DFT results

KHf2N3 (P-3m1); PET-OMat-S (machine-learned potential); volume per atom: 14.0 Å^3/atom
cubic Ni3 Pd1 Si8 (Pm-3m); PET-OMat-S (machine-learned potential); volume per atom: 14.1 Å^3/atom
orthorhombic As1 In4 N3 (Pmm2); HSEsol; volume per atom: 17.6 Å^3/atom
trigonal Mo3 Se2 Te4 (P3m1); LDA; volume per atom: 23.3 Å^3/atom
rhombohedral ordered Ga0.2Al0.8As0.6P0.4 (R3m); PET-OMAD-S (machine-learned potential); volume per atom: 21.8 Å^3/atom
tetragonal Hf1 Ir1 Rh2 (P4/mmm); r²SCAN; volume per atom: 15.1 Å^3/atom
MgTe (P42/mnm), at 1 GPa; r²SCAN; volume per atom: 34.2 Å^3/atom [experiment: MgTe (P63mc) at ambient pressure: volume 32.42 Å³/atom (diffraction)]
τ-manganese aluminum (P4/mmm); HSE06 (remark: doubtful); volume per atom: 15.2 Å^3/atom
tetragonal Al2 Sc1 Ti1 Zn4 (P4/mmm); r2SCAN+rVV10; volume per atom: 15.4 Å^3/atom
monoclinic As2 Bi1 Cd2 Sb1 Sn2 (C2); r2SCAN+SOC; volume per atom: 32.2 Å^3/atom
trigonal Al1 As3 Ga2 (P3m1); HSE06; volume per atom: 22.9 Å^3/atom
Ta2W3Ge (R-3m); PBEsol; volume per atom: 16.5 Å^3/atom
rhombohedral As1 Bi1 Se1 Te2 (R-3m); SCAN+rVV10; volume per atom: 29.3 Å^3/atom
SrMgCu (P4/nmm); PET-OMAD-S (machine-learned potential); volume per atom: 25.3 Å^3/atom
NaLaBi2O6 (R3); BLYP; volume per atom: 16.6 Å^3/atom
trigonal ordered Mg0.125Zn0.875S0.875Se0.125 (P3m1); PET-OMAD-S (machine-learned potential); volume per atom: 20.0 Å^3/atom
monoclinic Mg1 Pb2 S2 Se2 Sn1 (P2/m); r²SCAN; volume per atom: 25.4 Å^3/atom
inverse Heusler Mn2RuSn (F-43m); PBEsol (remark: doubtful); volume per atom: 14.0 Å^3/atom
BaZn2Ni (R3m); r²SCAN; volume per atom: 22.5 Å^3/atom
rhombohedral Al1 Ga1 Mg3 Se6 (R3m), [1-100] axis strained uniaxially by +1.5%; PET-OMAD-S+D3(BJ) (machine-learned potential); volume per atom: 23.4 Å^3/atom
orthorhombic ordered LaZnAl2Si0.5Ge0.5 (Amm2); HSE06; volume per atom: 19.8 Å^3/atom
tetragonal As2 Ge2 Nb1 Ti1 (P4mm); TPSS; volume per atom: 16.6 Å^3/atom
Cd3Hg2Zn3S8 (P3m1); Stillinger-Weber (force field); volume per atom: 22.9 Å^3/atom
orthorhombic MgSiN2 (Pna21), +2.4% uniaxial strain along [100]; r²SCAN; volume per atom: 10.7 Å^3/atom